MgZn3Te4 in Pm by PBEsol -> ⟨d⟩ from the Te site to its 4 NNs 2.671 angstrom
cubic Laves phase LaNi<sub>2</sub> by PW91 -> near-Fermi-level density of states (DOS, window half-width ≈ 0.2 eV) 0.574 states/eV per atom
orthorhombic hafnium zirconium titanium selenide HfZrTi<sub>2</sub>Se<sub>8</sub> in Pmm2, No. 25, +2% biaxial strain in the (001) plane by CHGNet 0.3.0 (machine-learned potential) -> volume per atom 25.4 Å^3/atom
alpha-aluminum oxide in R-3c, No. 167, at 6 GPa by PBEsol -> volume per atom 8.4 Å^3/atom; vs experiment: Al2O3 (R-3c) at ambient pressure: volume 8.47 Å³/atom (diffraction)
InGa3Al2N6 in P-4m2, -2.25% biaxial strain in the (110) plane by r²SCAN+D3(BJ)-ATM -> minimum optical phonon frequency ω<sub>min</sub> at the Γ point (imaginary modes negative) 94.35 cm-1
orthorhombic iridium chromium oxide IrCrO<sub>4</sub> in Cmmm, No. 65 by SCAN (remark: not the ground state) -> near-Fermi-level density of states (DOS, window half-width ≈ 0.4 eV) 0.365 states/eV per atom, highest spin magnetic moment among all atomic sites 2.413 μ_B
Mg2ZnCdO4 in P-4m2, +2% uniaxial strain along [110] by PBEsol -> strain energy per atom 0.830 meV atom⁻¹, uniaxial tensile stress (negative in compression) 1.132 GPa
monoclinic manganese nickel vanadium oxide MnNiV<sub>2</sub>O<sub>7</sub> in C2, No. 5 by SevenNet-l3i5 (machine-learned potential) (remark: not the ground state) -> volume per atom 12.8 Å^3/atom
hexagonal AlB<sub>5</sub>P<sub>6</sub> in P-62m, No. 189, at 6 GPa by PBE+D3(BJ) -> relative volume change -12.27 %
orthorhombic CsB<sub>2</sub>C<sub>6</sub> in Amm2, No. 38, +1.6% uniaxial strain along [010] by LDA -> calculated energy gap 0.00 eV
tetragonal intermetallic W<sub>2</sub>CuAl<sub>5</sub> in P4/mmm, No. 123, +1.6% uniaxial strain along [100] by r2SCAN -> unit-cell parameter c 8.167 angstrom, volumetric mass density 8.079 g/cc, average distance from each atom to its closest neighbor 2.669 angstrom, minimum first-shell coordination distance d<sub>min</sub> of Cu 2.669 angstrom, d<sub>max</sub> from Cu to its first coordination shell 2.732 angstrom, average strain perpendicular to the loading direction -0.486 %
rhombohedral tin silicide SnSi<sub>3</sub> in R3m, No. 160 by RPBE -> calculated energy gap 0.22 eV
orthorhombic zinc germanium nitride in Pna2<sub>1</sub>, No. 33 by PET-OMat-S (machine-learned potential) -> formation energy from the elements -0.25 eV per atom
tetragonal SnSi<sub>4</sub>C<sub>5</sub> in I-4m2, No. 119, +2.25% shear strain between [110] and [001] by PBE -> average distance from each atom to its closest neighbor 1.926 angstrom, minimum first-shell coordination distance d<sub>min</sub> of Sn 2.127 angstrom, d<sub>max</sub> from Sn to its first coordination shell 2.144 angstrom
monoclinic niobium chromium phosphide NbCrP<sub>8</sub> in C2, No. 5 by PET-OMat-S (machine-learned potential) -> formation energy from the elements -0.29 eV per atom
TiSn3S4Se4 in C2/m by SevenNet-l3i5 (machine-learned potential) -> isotropic shear modulus μ (Hill approximation) 16.11 GPa, Hill-averaged Young's modulus 41.40 GPa, Hill-averaged Poisson ratio 0.285, aggregate compressional wave velocity V<sub>P</sub> 3.404 km/s, S-wave velocity of the polycrystalline material 1.866 km/s, Debye temperature from elastic constants 210.8 K